Simulation summary

1. GeSn2N4 (space group P21/m), at 5 GPa: PBEsol lattice constant a 8.270 Å, b-axis length 3.278 Å, lattice parameter c 8.491 Å, calculated density 5.961 g/cm³, ⟨d_NN⟩ 1.906 Å
2. HfTi2TaSi4 (space group Pmmm), at 16 GPa: r2SCAN lattice constant a 3.556 Å, b-axis length 4.270 Å, lattice parameter c 7.439 Å, calculated density 8.344 g/cm³, ⟨d_NN⟩ 2.546 Å, shortest Si–X distance (X in the first shell) 2.513 Å
3. SnPtS4 (space group P2/m), +1% equibiaxial strain in (001): PBE+D3(BJ) lattice constant a 5.353 Å, b-axis length 3.665 Å, lattice parameter c 6.225 Å, calculated density 6.011 g/cm³, ⟨d_NN⟩ 2.429 Å, shortest S–X distance (X in the first shell) 2.402 Å
4. Pb2SnTiO6 (space group Amm2): PBE lattice constant a 7.993 Å, b-axis length 5.805 Å, lattice parameter c 5.953 Å, calculated density 8.139 g/cm³, ⟨d_NN⟩ 2.039 Å
5. Ga-jadeite (NaGaSi2O6): PBE lattice constant a 9.727 Å, b-axis length 8.831 Å, lattice parameter c 5.347 Å, calculated density 3.724 g/cm³, ⟨d_NN⟩ 1.741 Å, conventional unit-cell parameter β 108.0 °; vs lab value: a = 9.553, b = 8.698, c = 5.268 Å (clinopyroxene (beta, low-density form), single crystal, 295 K, single-crystal XRD, on the paper's own axes)
6. In4Al2N3As3 (space group Pmm2), -1% biaxial strain in the (001) plane: PBEsol lattice constant a 3.589 Å, b-axis length 3.876 Å, lattice parameter c 16.40 Å, calculated density 5.676 g/cm³, ⟨d_NN⟩ 2.224 Å, shortest As–X distance (X in the first shell) 2.418 Å
7. In2GaBi3 (space group C222), -0.8% biaxial strain in the (100) plane: PBEsol lattice constant a 6.898 Å, b-axis length 20.41 Å, lattice parameter c 4.733 Å, calculated density 9.234 g/cm³, ⟨d_NN⟩ 3.044 Å, shortest In–X distance (X in the first shell) 3.051 Å
8. Na3MnCPO7 (space group P21/m), -1% uniaxial strain along [001]: PBEsol lattice constant a 5.167 Å, b-axis length 6.735 Å, lattice parameter c 8.882 Å, calculated density 2.997 g/cm³, ⟨d_NN⟩ 1.687 Å, shortest P–X distance (X in the first shell) 1.546 Å; vs lab value: Na3MnCPO7 (P21/m): a = 8.986, b = 6.736, c = 5.16 Å (300 K, powder X-ray diffraction, on the paper's own axes); unstrained Na3MnCPO7 (sidorenkite, P21/m): density 2.9 g/cm³
9. V2RhPd2Sn (space group P-3m1): PBE lattice constant a 4.450 Å, lattice parameter c 11.07 Å
10. ordered Hf0.25Zr0.5Ti0.25O2 (space group P-4m2), at 16 GPa: PBE lattice constant a 3.496 Å, lattice parameter c 10.12 Å, calculated density 7.211 g/cm³, ⟨d_NN⟩ 2.022 Å
11. ordered W0.5Mo0.5S0.25Se1.75 (space group Pm), +4.5% equibiaxial strain in (001): r²SCAN+D3(BJ) lattice constant a 5.941 Å, b-axis length 3.431 Å, lattice parameter c 12.74 Å, calculated density 7.316 g/cm³, ⟨d_NN⟩ 2.530 Å, shortest S–X distance (X in the first shell) 2.440 Å
12. Sc2GaAlO6 (space group P-6m2), -3.6% biaxial strain in the (0001) plane: PBEsol lattice constant a 3.137 Å, lattice parameter c 12.00 Å, calculated density 4.588 g/cm³, ⟨d_NN⟩ 1.923 Å, shortest O–X distance (X in the first shell) 1.811 Å, longest center-to-vertex distance in the O coordination polyhedron 2.095 Å